Computed values

| formula | symmetry | case | experiment | method | ΔE_f [eV per atom] |
|---|---|---|---|---|---|
| Br₆Na₃Y | P2₁/c, monoclinic | - | - | r2SCAN+rVV10 | -1.93 |
| Ba₁₆CdI₄₈Mn₇ | P1̄, triclinic | - | - | r2SCAN+U+rVV10 | -1.67 |
| Br₁₂Mg₇Te | R3̄, rhombohedral | - | - | r2SCAN+rVV10 | -1.59 |
| Hg4CdSe5 | I-4m2 | - | - | PBEsol | -0.28 |
| Au₃Pd₁₂Sb | Im3̄m, cubic | - | - | r2SCAN | -0.17 |
| BaBiInO₆Sr | F4̄3m, cubic | - | - | r2SCAN | -2.10 |
| Dy₅Ni₂Sb | I4/mcm, tetragonal | - | - | r2SCAN+rVV10 | -0.60 |
| Bi3InS6 | R3m | - | - | r2SCAN | -0.48 |
| LaAsOS2 | P21/c | - | - | rev-vdW-DF2 | -1.78 |
| VNi15Ge4 | P4/mmm | - | - | r2SCAN | -0.24 |
| In₁₈Mo₂NiO₃₆ | P1, triclinic | - | - | r2SCAN | -1.73 |
| N₁₁Sc₂₁ | R3, rhombohedral | non-spin-polarized | - | r2SCAN | -1.43 |
| O₁₁PbTe₅ | C2/c, monoclinic | - | - | HSE06 | -0.98 |
| GdSbZr | I4/mmm, tetragonal | - | - | r2SCAN | -0.93 |
| MnO₄Sr₂ | I4/mmm, tetragonal | - | - | r2SCAN | -2.77 |
| rock-salt MnTe | Fm-3m | - | MnTe (P63/mmc): formation enthalpy = -109 kJ/mol (at 298 K, from electromotive forces at 300–450 K) | r2SCAN | -0.52 |
| Ca₂FeMoO₆ | P2₁/c, monoclinic | - | - | r2SCAN | -2.58 |
| Pt₃Se₄ | R3̄m, rhombohedral | - | - | r2SCAN+D4 | -0.39 |
| CdCs₂Te₂ | Ibam, orthorhombic | - | - | HSE06+D3 | -1.03 |
| AlGaSe₄Sr | P4/nbm, tetragonal | - | - | r2SCAN | -1.35 |
| Ba₇O₃₂W₈Zn | I4̄, tetragonal | non-spin-polarized | - | B3LYP | -2.77 |
| ordered AlSb₀.₅As₀.₅ | I4̄2d, tetragonal | - | - | r2SCAN | -0.43 |
| Cd₁₅GeMg₈S₂₄ | P1, triclinic | - | - | r2SCANh | -1.08 |
| ordered Al₂GeSe₀.₀₆₂₅S₀.₉₃₇₅ | P4̄, tetragonal | - | - | r2SCANh | -0.52 |